DFT results

RhPt₈ in I4/mmm, tetragonal by HSE06 -> formation energy 0.00 eV/atom
RuSe₄ in C2/m, monoclinic, +3% biaxial strain in the (001) plane, other dimensions held by HSE06 -> calculated band gap 0.00 eV
Sr₃Ga₂As₄ in C2/m, monoclinic, -0.5% uniaxial strain along [010] by BEEF-vdW -> density of states within about 0.2 eV of the Fermi level 0.079 states/eV per atom
CaZnPH in R-3m by MACE-MPA-0+D3(BJ) (machine-learned potential) (remark: without LO-TO splitting) -> highest zone-center phonon frequency 1305 cm-1
Se in C2221, -2% uniaxial strain along [010] by r²SCAN+D3(BJ) (remark: doubtful: it relaxed to a cell whose proportions differ from the given one's by over 8%) -> mean electron effective mass 0.60 m_e
YGaSiGe in P4/mmm, tetragonal by SevenNet-l3i5 (machine-learned potential) -> formation energy -0.38 eV/atom
Sr₂SnCl₈ in C2/m, monoclinic by PBEsol (remark: doubtful) -> mean electron effective mass 0.69 m_e
YNi₂B₂ in Fddd, orthorhombic, -2% uniaxial strain along [001] by r²SCAN+SOC -> density of states within about 0.2 eV of the Fermi level 0.462 states/eV per atom
KCN in R3m, at 20 GPa by r2SCAN -> volume 13.1 Å³/atom
Mg4Pd2GaAl in P-6m2 by PBEsol -> formation energy -0.50 eV/atom
Ni₉ZnSn₂ in P4/mmm, tetragonal by HSE06 (remark: doubtful) -> formation energy -0.19 eV/atom
Ca2SnSiP4 in I-4 by HSE06 -> mean electron effective mass 0.59 m_e
Sc3GaAl3P7 in R3m by HSE06 -> density 2.626 g/cm³, mean distance to the nearest neighbour 2.418 Å, lattice constant a 3.957 Å, lattice constant c 70.29 Å, mean distance from the Sc site to its 4 nearest neighbours 2.533 Å
In₇GaTe₃Se₅ in P3m1, trigonal by MACE-MPA-0+D3(BJ) (machine-learned potential) -> volume 31.4 Å³/atom
MgZnS2 in P1, Cm order by r2SCAN -> volume 21.0 Å³/atom
pyrite-type PtN₂, -1.6% biaxial strain in the (001) plane by HISS (remark: doubtful) -> hole mass (harmonic mean over directions) 0.300 m_e
C₈H₆Te₂ in P2₁/c, monoclinic, at 1 GPa by rVV10 -> calculated smallest direct gap 1.556 eV
Ta₅Mn₄Ir in P4/mmm, tetragonal, +2.4% uniaxial strain along [110], other dimensions held by HSE06 -> calculated band gap 0.00 eV
Sr5Co14C10 in Fmmm by PBE -> volume 11.0 Å³/atom
Al₄P₂AsSb in P3m1, trigonal by PBEsol -> hole mass (harmonic mean over directions) 0.277 m_e, shear modulus (Hill average) 36.89 GPa, Young's modulus (Hill average) 94.51 GPa, elastic constant C11 126.4 GPa, elastic constant C12 48.97 GPa
CoAl₂SeO₈ in Cmmm, orthorhombic by LAK (remark: doubtful: it includes the strain energy of another functional's geometry) -> formation energy -1.88 eV/atom
ZrW2 in Fd-3m by r2SCAN -> volume 18.5 Å³/atom; vs observed: volume = 18.40 Å³/atom (diffraction)
PbMgSnS₃ in P3m1, trigonal by PET-OMAD-S (machine-learned potential) -> bulk modulus 62 GPa
MgSn₂Cl₆ in C2/m, monoclinic by HSE06 -> calculated smallest direct gap 4.278 eV, hole mass (harmonic mean over directions) 2.031 m_e